Computed values

Rb2NaAsF6 (Fm-3m, cubic)
functional: hybrid DFT (HSE06)
mean atomic volume: 17 Å³/atom

Mg2Cu4ZnPb (P63/mmc, hexagonal)
functional: DFT (r2SCAN)
mean atomic volume: 15 Å³/atom

(CNCl)(CCl4) (P21/m, monoclinic)
functional: r²SCAN+rVV10
mean atomic volume: 23 Å³/atom

BaCu2ZrSe4 (Pma2, orthorhombic)
functional: HSEsol
mean atomic volume: 27 Å³/atom

LiNi4CuSi2 (P4/mmm, tetragonal)
functional: DFT (r2SCAN)
mean atomic volume: 11 Å³/atom

Ni3ZrS4 (Pm-3n, cubic)
functional: DFT (r2SCAN)
mean atomic volume: 15 Å³/atom

NaErSe2 (R-3m, rhombohedral)
functional: r²SCAN+rVV10
mean atomic volume: 25 Å³/atom

K2CdPb (Cmcm)
functional: DFT (r2SCAN)
mean atomic volume: 39 Å³/atom
observed: K2CdPb (Ama2): volume = 38.04 Å³/atom (diffraction)

Ba3TeO4Cl2 (Amm2, orthorhombic)
functional: DFT (r2SCAN)
mean atomic volume: 23 Å³/atom

TaNiB2 (Pnma, orthorhombic)
functional: DFT (r2SCAN)
mean atomic volume: 9 Å³/atom
observed: volume = 9.58 Å³/atom (diffraction)

NaYFe2O6 (P21/m)
functional: r²SCAN+U
mean atomic volume: 11 Å³/atom

Cs2CoAuF6 (I4/mmm, tetragonal)
functional: r²SCAN+U
mean atomic volume: 18 Å³/atom

Ca2MgP2 (Cmc21)
functional: DFT (r2SCAN)
mean atomic volume: 24 Å³/atom

UIr2Ge2 (P4/nmm, tetragonal)
functional: DFT (r2SCAN)
mean atomic volume: 18 Å³/atom

AgInS2 (Pna21, orthorhombic)
functional: DFT (r2SCAN)
mean atomic volume: 25 Å³/atom
observed: volume = 24.22 Å³/atom (diffraction)

RbReF5 (P4/mmm, tetragonal)
functional: r²SCAN+rVV10
mean atomic volume: 18 Å³/atom

BeB2C2 (I-42d)
functional: DFT (PBE)
mean atomic volume: 6 Å³/atom

MoMn2B2C (Cmmm, orthorhombic)
functional: DFT (PBE)
mean atomic volume: 9 Å³/atom

CrVO2 (R-3m, rhombohedral)
functional: DFT (r2SCAN)
mean atomic volume: 11 Å³/atom

Cs2Ge2O3 (R-3m)
functional: r²SCAN+rVV10
mean atomic volume: 23 Å³/atom

LiMg2GaS4 (I-42m, tetragonal)
functional: DFT (r2SCAN)
mean atomic volume: 21 Å³/atom

MoSi2N4 (R3m, rhombohedral)
functional: DFT (r2SCAN)
mean atomic volume: 11 Å³/atom

Mn2Al2Si (P4/nmm, tetragonal)
functional: DFT (r2SCAN)
mean atomic volume: 14 Å³/atom

YbI2 (Pnma, orthorhombic)
functional: r²SCAN+rVV10
mean atomic volume: 35 Å³/atom